Computed values

- tetragonal strontium titanate (I4/mcm, tetragonal): r2SCAN elastic constant C44 84.38 GPa, Poisson's ratio (Hill average) 0.269, longitudinal speed of sound in a polycrystal 7.936 km/s, transverse speed of sound in a polycrystal 4.462 km/s, elastic Debye temperature 647.2 K; vs experiment: Debye temperature 495 K (single crystal, calorimetric, relaxation calorimetry); SrTiO3 (Pm-3m): Poisson's ratio 0.236; SrTiO3 (perovskite structure, Pm-3m): transverse speed of sound 4.78 km/s (polycrystal); SrTiO3 (perovskite, Pm-3m): longitudinal speed of sound 8.029 km/s (298 K, Hill average of single-crystal elastic constants, ultrasonic pulse)
- L1₁-ordered PtCu, neutral platinum vacancy (V_Pt), 32-atom cell: PBE mean outward shift of the defect site's first shell of neighbours -0.047 Å, largest shift of a host atom 0.052 Å
- Hg2ZnSeTe2 (Imm2), (100) surface, 6.6 Å film: LDA calculated smallest direct gap 1.016 eV
- SrPbF₄(11-20) surface (R-3m, rhombohedral), 6.3 Å film: HSE06@PBE ionization energy 7.11 eV
- RhCo₄(110) surface (I4/m, tetragonal), 7.9 Å film: PBEsol work function 4.31 eV
- K₄HgP₂(11-20) surface (R-3m, rhombohedral), 11.2 Å film: PBE electron affinity 2.04 eV
- TaTiSe₄ (P-6m2, hexagonal), neutral native titanium interstitial (Tiᵢ), 24-atom cell, from the pure elements: r2SCAN (remark: doubtful: it includes the strain energy of another functional's geometry) defect formation energy -2.38 eV
- ordered Sc₀.₈In₀.₂N (Immm, orthorhombic): SevenNet-l3i5 (machine-learned potential) energy of formation -1.49 eV/atom